rhombohedral ordered Mg₀.₅Hg₀.₅O (R3̄m, no. 166)
functional: r2SCAN
highest polar LO phonon frequency: 744 cm-1

monoclinic Na₃ScB₂O₆ (P2₁/c, no. 14)
functional: r2SCAN
centroid of the Na-projected phonon DOS: 179 cm-1
centroid of the Sc-projected phonon DOS: 297 cm-1
centroid of the B-projected phonon DOS: 901 cm-1
centroid of the O-projected phonon DOS: 461 cm-1

ScPtP (Pnma)
functional: r2SCAN
vibrational free energy F_vib at T = 50 K: 37 meV per atom
vibrational free energy F_vib at T = 100 K: 33 meV per atom
vibrational free energy F_vib at T = 200 K: 16 meV per atom
vibrational free energy F_vib at T = 298 K: -12 meV per atom
vibrational free energy F_vib at T = 600 K: -138 meV per atom
vibrational free energy F_vib at T = 1000 K: -364 meV per atom

wadeite-type TiRb₂Si₃O₉, at 300 K
functional: r2SCAN
κL along a: 2.3 W m⁻¹ K⁻¹
lattice contribution to the b-axis thermal conductivity: 2.3 W m⁻¹ K⁻¹
lattice thermal conductivity along the c axis: 3.2 W m⁻¹ K⁻¹

SrAgScSe3 (P21/m), electrons
functional: r²SCAN+SOC
remark: The undoped crystal's own electrons and holes change the coefficient by 10 μV/K or more up to 10¹⁸ per cm³ at 900 K, and the second set's often at heavier doping and lower temperature too. Those values hang on the gap, and on giving electrons and holes the same relaxation time. r2SCAN usually makes a gap too narrow. HSE06 gives these bands a gap of 1.40 eV
largest ratio of power factor to scattering time at 300 K: 4.5 ×10¹⁰ W/(m K² s)
largest ratio of power factor to scattering time at 600 K: 11 ×10¹⁰ W/(m K² s)
largest ratio of power factor to scattering time at 900 K: 17 ×10¹⁰ W/(m K² s)

orthorhombic V₂CaO₅ (Pmmn, no. 59)
functional: r²SCAN+U
thermal pressure slope ∂Pth/∂T along a at 300 K: 3.3 MPa/K
b-axis thermal pressure coefficient at 300 K: 2.2 MPa/K
temperature derivative of thermal pressure in the c direction at 300 K: 1.9 MPa/K

cubic Gd₂CaO₄ (Fd3̄m, no. 227), at 300 K
functional: r2SCAN
median free path of the heat carriers: 150 nm
median vg of heat-carrying phonons: 2.6 km/s
median phonon lifetime (heat-carrying modes): 51 ps

InAsTe3 (P21/m), holes
functional: r²SCAN+SOC
remark: The undoped crystal's own electrons and holes change the coefficient by 10 μV/K or more up to 10²⁰ per cm³ at 300 K, up to 10²¹ at 600 K and up to 10²¹ at 900 K, and the second set's often at heavier doping and lower temperature too. Those values, of which some even have their sign reversed, hang on the overlap, and on giving electrons and holes the same relaxation time. r2SCAN can close a real gap. HSE06 gives these bands a gap of 0.09 eV
Seebeck coefficient S at T = 300 K and doping concentration 1e+18 cm⁻³: 15 μV K⁻¹
Seebeck coefficient S at T = 300 K and doping concentration 1e+19 cm⁻³: 35 μV K⁻¹
Seebeck coefficient S at T = 300 K and doping concentration 1e+20 cm⁻³: 118 μV K⁻¹
Seebeck coefficient S at T = 300 K and doping concentration 1e+21 cm⁻³: 67 μV K⁻¹

Li2GaAlSe4 (I-4), at 300 K
functional: r2SCAN
phonon frequency at 50% of cumulative κ_lat (grain size 100 nm): 53 cm-1
phonon frequency at 90% of cumulative κ_lat (grain size 100 nm): 109 cm-1

orthorhombic VAg₃Se₂S₂ (Cmm2, no. 35), holes in the valence band
functional: r²SCAN+SOC
remark: The undoped crystal's own electrons and holes change the coefficient by 10 μV/K or more up to 10¹⁸ per cm³ at 600 K and up to 10¹⁹ at 900 K, and the second set's often at heavier doping and lower temperature too. Those values hang on the gap, and on giving electrons and holes the same relaxation time. r2SCAN usually makes a gap too narrow. HSE06 gives these bands a gap of 1.57 eV
Seebeck coefficient S at T = 600 K and doping concentration 1e+18 cm⁻³: 644 μV K⁻¹
Seebeck coefficient S at T = 600 K and doping concentration 1e+19 cm⁻³: 467 μV K⁻¹
Seebeck coefficient S at T = 600 K and doping concentration 1e+20 cm⁻³: 278 μV K⁻¹
Seebeck coefficient S at T = 600 K and doping concentration 1e+21 cm⁻³: 114 μV K⁻¹

magnesiochromite (Cr₂MgO₄)
functional: PBEsol+U
remark: without LO-TO splitting
highest optical phonon frequency at Γ: 661 cm-1
measured: highest zone-centre phonon 684 cm⁻¹ (single crystal, Raman)

orthorhombic InY₃S₆ (Pnnm, no. 58), at 600 K
functional: r2SCAN
median free path of the heat carriers: 3.3 nm
median vg of heat-carrying phonons: 2.2 km/s
median phonon lifetime (heat-carrying modes): 1.6 ps